Calculated properties

Crystal  Symmetry  System  Theory  Result  experimental value
PtPdF8  #5  -  GGA-PBE  a-axis lattice constant 9.490 angstrom; cell parameter along the b axis 6.041 angstrom; c-axis length 6.712 angstrom; ρ 5.517 g/cm3; average distance from each atom to its closest neighbor 1.928 angstrom; angle β between the conventional lattice vectors a and c 134.8 deg  -
V5Si3  P63/mcm  -  GGA-PBE  a-axis lattice constant 7.117 angstrom; c-axis length 4.834 angstrom  a = 7.121, c = 4.832 Å (hexagonal, stabilized by carbon, boron or nitrogen)
LaScTa2O8  #1  -  GGA-PBEsol  a-axis lattice constant 3.892 angstrom; cell parameter along the b axis 5.487 angstrom; c-axis length 7.731 angstrom  -
Hf2ZrTiO8  #25  -  GGA-PBE  a-axis lattice constant 3.965 angstrom; cell parameter along the b axis 3.966 angstrom; c-axis length 10.41 angstrom  -
HfTiSi2  #31  Zr dopant on a Hf site, dopant: Zr, 25%  r²SCAN  a-axis lattice constant 3.705 angstrom; cell parameter along the b axis 6.699 angstrom; c-axis length 5.137 angstrom; average distance from the dopant site to its 7 nearest neighbors 2.752 angstrom; relative change in volume per atom 0.585 %  -
CdSe  -  (10-10) thin film, around 15 Å in thickness  GGA-PBEsol  a-axis lattice constant 4.296 angstrom; cell parameter along the b axis 7.013 angstrom; average distance from each atom to its closest neighbor 2.600 angstrom; out-of-plane distance between the outermost atoms 13.00 angstrom  -
Mo3ReS8  #44  Sb dopant on a S site (site 2 of 4), dopant: Sb, 12.5%  PBE+D3(BJ)  a-axis lattice constant 3.164 angstrom; cell parameter along the b axis 24.93 angstrom; c-axis length 5.473 angstrom; average distance from the dopant site to its 3 nearest neighbors 2.745 angstrom; relative change in volume per atom 4.703 %  -
TaP  #109  -  GGA-PBEsol  a-axis lattice constant 3.313 angstrom; c-axis length 11.30 angstrom; ρ 11.35 g/cm3; average distance from each atom to its closest neighbor 2.514 angstrom; mean nearest-neighbour (NN) distance of tantalum for a coordination number of 6 2.519 angstrom  a = 3.317, c = 11.33 Å, density = 11.1 g/cm³ (given as specific gravity)
LiH2N  #5  C dopant on a N site, on 1 of 8 sublattice sites  GGA-PBEsol  a-axis lattice constant 6.965 angstrom; cell parameter along the b axis 10.29 angstrom; c-axis length 4.955 angstrom; average distance from the dopant site to its 2 nearest neighbors 1.119 angstrom; relative change in volume per atom 2.110 %  -
KNa2AuO2  #58  -  GGA-PBE  a-axis lattice constant 5.544 angstrom; cell parameter along the b axis 10.28 angstrom; c-axis length 3.974 angstrom  a = 5.472, b = 10.256, c = 4 Å (diffraction, on the paper's own axes)
In2GaN3  #8  Pb dopant on a Ga site (site 2 of 2), dopant: Pb, 25%  GGA-PBEsol  a-axis lattice constant 12.77 angstrom; cell parameter along the b axis 3.470 angstrom; c-axis length 8.210 angstrom; average distance from the dopant site to its 4 nearest neighbors 2.240 angstrom; relative change in volume per atom 4.467 %  -
In3GaSe4  #156  Ge dopant on an In site (site 2 of 3), dopant: Ge, 8.33%  PBE+D3(BJ)  a-axis lattice constant 3.955 angstrom; c-axis length 16.55 angstrom; average distance from the dopant site to its 4 nearest neighbors 2.562 angstrom; relative change in volume per atom 0.039 %  -